We ran HSE06 on PbO in Ibam and found that its theoretical direct gap Eg^dir is 3.33 eV. When PbO (P4/nmm) is measured, the smallest direct gap is 2.84 eV (300 K, optical absorption).

We ran HSE06 on NdGaGe2O7 in P21/c (remark: 4f levels left out) and found that its theoretical direct gap Eg^dir is 5.12 eV.